Calculated properties

Formula	Space group	System	Theory	Remark	Result	lab value
cubic SiP<sub>2</sub>	-	-	LDA	-	lattice constant a 5.664 Å	a = 5.691 Å (diffraction)
rock-salt CaSe	-	-	vdW-DF-cx	-	bulk modulus 52 GPa	bulk modulus 49 GPa (NaCl type, mean cation polyhedral modulus, equals crystal's by symmetry)
Nd<sub>2</sub>Zr<sub>2</sub>O<sub>7</sub>	#227	-	vdW-DF-cx	-	volume 13.8 Å³ per atom	volume 13.86 Å³/atom (diffraction)
α-MnMoO4	C2/m	-	vdW-DF-cx	-	volume 13.9 Å³ per atom	volume 14.23 Å³/atom (diffraction)
Cd<sub>2</sub>Re<sub>2</sub>O<sub>7</sub>	#227	-	BEEF-vdW	-	volume 12.8 Å³ per atom	volume 12.13 Å³/atom (diffraction)
Bi2Mo3O12	P21/c	-	HSE06+D3	D3 may have made this false	electronic permittivity 4.70	-
åkermanite (Ca<sub>2</sub>MgSi<sub>2</sub>O<sub>7</sub>)	-	-	r2SCAN+rVV10	-	bulk modulus 100 GPa	bulk modulus 93.5 GPa (powder, synchrotron X-ray diffraction)
epsilon-CoSi	-	-	r2SCAN0	-	net magnetic moment 0.50 μB per atom	-
Ca12Al14O33	I-4	-	PBE+D3	without LO-TO splitting	highest zone-center phonon frequency 909 cm⁻¹	-
NbMn<sub>2</sub> Laves phase	-	-	r2SCAN+rVV10	-	lattice constant a 5.002 Å; lattice constant c 8.013 Å	a = 4.88, c = 7.98 Å (C14 Laves, MgZn2-type, 100 K, single crystal XRD)
211 MAX phase Ti<sub>2</sub>AlC	-	-	r²SCAN	-	net magnetic moment 0.00 μB per atom	-
HgSb<sub>4</sub>S<sub>8</sub>	#15	-	RPBE	it relaxed far from the starting structure; of the electrons alone, at long wavelengths	refractive index 2.00; birefringence 0.601	-
MnGeO3	Pbca	-	revPBE+D3	D3 may have made this false	spin moment of Mn 4.05 μB	ordered moment 4.04 μB (orthopyroxene (enstatite type), for Mn, 4.2 K, second Mn sublattice, neutron diffraction)
CdO	Fm-3m	on the r2SCAN+D4 structure	r²SCAN	-	electronic permittivity 5.79	electronic permittivity 5.4
CsCeCdSe<sub>3</sub>	#63	-	r2SCAN+rVV10	-	lattice constant a 4.396 Å; lattice constant b 15.705 Å; lattice constant c 11.422 Å	a = 4.388, b = 15.758, c = 11.424 Å (153 K, diffraction, on the paper's own axes)
SiB<sub>6</sub>	#221	-	revPBE+D3	D3 may have made this false	lattice constant a 4.089 Å	a = 4.13 Å (diffraction)
Mn2ZnAs2	P-3m1	-	LDA	it relaxed far from the starting structure	formation energy 0.16 eV per atom	-
Y<sub>3</sub>Al<sub>5</sub>O<sub>12</sub> garnet	-	-	r²SCAN	the highest of several	LO phonon at Γ 859 cm⁻¹	-
PrFe<sub>4</sub>P<sub>12</sub>	#204	-	vdW-DF3-opt2	-	bulk modulus 160 GPa	-
Magnéli phase W<sub>10</sub>O<sub>29</sub>	-	-	BEEF-vdW, with its ensemble's spread	-	formation energy -2.14 eV per atom	formation enthalpy -16200 kJ/mol for W20O58 (monoclinic)
K<sub>2</sub>Sn<sub>2</sub>S<sub>5</sub>	#15	-	r²SCAN	-	cohesive energy 3.45 eV per atom	-
BaHgS<sub>2</sub>	#26	-	HSE06, corrected for spin-orbit coupling	-	calculated band gap 1.99 eV	-
BSb	F-43m	-	vdW-DF-cx	-	volume 18.0 Å³ per atom	-
spinel CdCr2Se4	Fd-3m	-	r2SCAN+rVV10, with HSE06's ε∞	-	static dielectric constant 11.2	static permittivity 14.2 (spinel, 295 K)
wurtz-kesterite Li<sub>2</sub>ZnSnSe<sub>4</sub>	-	-	vdW-DF-cx	-	volume 24.8 Å³ per atom	volume 24.45 Å³/atom (296 K, diffraction)
Tl<sub>2</sub>BiP<sub>2</sub>S<sub>7</sub>	#15	-	HSE06+D3	D3 may have made this false	volume 24.9 Å³ per atom	volume 25.30 Å³/atom (175 K, diffraction)
L12 ScAl<sub>3</sub>	-	-	revPBE+D3	-	volume 16.3 Å³ per atom	-
Cr<sub>7</sub>C<sub>3</sub>	#62	-	revPBE+D3	-	spin moment of Cr 0.00 μB	-
ZnMoO4	P-1	-	PBE0	of the electrons alone, at long wavelengths	refractive index 1.80; birefringence 0.0529	-
ErVO4	I41/amd	-	PBEsol	-	elastic constant C33 330 GPa; elastic constant C44 47.6 GPa; elastic constant C66 19.7 GPa	C33 313 GPa (Brillouin scattering), C44 50.1 GPa (Brillouin scattering), C66 17.7 GPa (Brillouin scattering)
HfAg	#129	-	HSE06	-	volume 19.6 Å³ per atom	-
RuO2	P42/mnm	-	HSE06	-	highest phonon at Γ with LO-TO splitting 793 cm⁻¹	-